Formula; Symmetry; Case; Theory; Remark; Result; experiment
Ir2NiCu2Al5; Cm; +1.5% biaxial strain in the (010) plane; PBEsol; -; V/N 14.4 Å^3/atom; -
NiFe7; Pmmm; -; r2SCAN; -; "D(E) averaged from about 0.2 eV below to about 0.2 eV above E_F 0.546 states/eV per atom; spin polarization near the Fermi level -50.89 %; maximum local spin moment 2.998 μB"; -
Zn2Au2LaMg; C2/m; -; SevenNet-l3i5 (machine-learned potential); -; "Hill shear modulus 15.18 GPa; Young's modulus E in the Hill approximation 42.66 GPa; Poisson's ratio (Hill) 0.405"; -
Ta4Sn4TeSe3; I4mm; +2% biaxial strain parallel to (001); r2SCAN+D3(BJ); -; V/N 23.8 Å^3/atom; -
BiSc2S; R-3m; -; SevenNet-l3i5 (machine-learned potential); -; "Hill shear modulus 27.71 GPa; Young's modulus E in the Hill approximation 74.78 GPa; elastic stiffness constant C11 119.3 GPa; elastic stiffness constant C12 56.42 GPa; elastic stiffness constant C13 66.75 GPa; elastic stiffness constant C33 128.7 GPa"; -
hexagonal close-packed Y; -; -; r2SCAN; -; K_0 41 GPa; bulk modulus = 41.3 GPa (275 K)
NiAs-type CrTe; -; -; MS0; -; V/N 23.2 Å^3/atom; volume = 21.31 Å³/atom (diffraction)
AlAgRu3Mo3; Pmm2; sheared by +3% between the [010] and [001] axes; WC; -; D(E) averaged from about 0.2 eV below to about 0.2 eV above E_F 0.961 states/eV per atom; -
NiBiNO; P4/nmm; at 3 GPa; r2SCAN; -; D(E) averaged from about 0.2 eV below to about 0.2 eV above E_F 0.209 states/eV per atom; -
SnZnAg2S4; P2; -; PBEsol; -; ΔH_f -0.28 eV atom⁻¹; -
Al6CuAg2; Immm; -; HSE06; -; ΔH_f -0.05 eV atom⁻¹; -
MnMg4Se4Te; I-4; -; PBEsol; -; K_0 46 GPa; -
Ni2Pt3Fe2; Cm; -1% biaxial strain parallel to (010); PBEsol; -; "maximum first-shell bond length around iron 2.742 Å; strain component in the direction normal to (010) 0.862 %"; -
Pb3TaHf2O9; P-3m1; -; PBEsol; -; V/N 13.7 Å^3/atom; -
Ni9Hf2Mg; P4/mmm; +0.8% biaxial strain parallel to (001); PET-OMat-S (machine-learned potential); -; V/N 12.6 Å^3/atom; -
ZrTlAg3S4; P-43m; -0.5% biaxial strain parallel to (001); HSE06; -; "ρ_calc 4.966 g cm⁻³; avg. NN distance r_NN 2.554 Å; shortest Ag nearest-neighbour distance 2.635 Å; maximum first-shell bond length around silver 2.643 Å; strain component in the direction normal to (001) 0.398 %"; -
Sb4TeSe3Cl4; P3m1; -1.6% biaxial strain parallel to (0001); HSE06+D3; -; V/N 29.6 Å^3/atom; -
CuRuSi2; P4/mmm; -; r2SCAN; -; "ρ_calc 7.228 g cm⁻³; avg. NN distance r_NN 2.529 Å; lattice parameter along the a axis 2.960 Å; lattice constant c 17.36 Å; average of the 14 shortest interatomic distances from the Si site 2.714 Å"; -
Ga2PAs; Cm; +3% biaxial strain in the (010) plane, other dimensions held; r2SCAN; without LO-TO splitting; ω_max(Γ) 338 1/cm; -
Cu2HgPbS3Se; Cm; -; r2SCAN; -; "ρ_calc 6.404 g cm⁻³; avg. NN distance r_NN 2.382 Å; lattice parameter along the a axis 8.036 Å; cell length b 8.074 Å; lattice constant c 6.950 Å; conventional unit cell angle β 125.3 °"; -
AgHfGe2; P4/nmm; -; HSE03; without LO-TO splitting; ω_max(Γ) 207 1/cm; -
CuK4RbSb2; R-3m; -; AM05; -; CBM effective mass 0.19 m_0; -
NbMo3Co3; P-6m2; -1.5% uniaxial strain along [11-20]; PET-OMat-S (machine-learned potential); -; V/N 13.5 Å^3/atom; -
InKF3; R-3; -; SevenNet-l3i5 (machine-learned potential); -; K_0 30 GPa; -
Ti6Sb2O; C2/m; -; SevenNet-0 (machine-learned potential); without LO-TO splitting; ω_max(Γ) 334 1/cm; -
SnPb2S2Te; P-3m1; -; HSE06; doubtful: it includes the strain energy of another functional's geometry; ΔH_f -0.42 eV atom⁻¹; -
Ge3SiC4; P-6m2; under uniaxial strain of -2% in the [11-20] direction; HLE16; -; directionally averaged hole effective mass (harmonic mean) 1.035 m_0; -
Sr3Hg2P4; C2/m; -; PET-MAD-S 1.6 (machine-learned potential); -; ΔH_f -0.85 eV atom⁻¹; -
CaCoAuSi2; I-4m2; -; HSE06; -; lowest zone-centre optic mode frequency (negative when imaginary) 113.0 1/cm; -
CoZrSi; Pnma; -1.2% biaxial strain parallel to (010); r2SCAN; -; V/N 14.4 Å^3/atom; -
SrBa3Ge2O8; Amm2; sheared by +1.5% between the [100] and [010] axes; PBEsol; doubtful; directionally averaged hole effective mass (harmonic mean) 1.732 m_0; -
SrCs2F4; I4/mmm; -; SevenNet-l3i5 (machine-learned potential); -; "Hill shear modulus 13.87 GPa; Young's modulus E in the Hill approximation 35.57 GPa; elastic stiffness constant C11 62.10 GPa; elastic stiffness constant C12 8.19 GPa; elastic stiffness constant C13 13.36 GPa; elastic stiffness constant C33 51.16 GPa"; -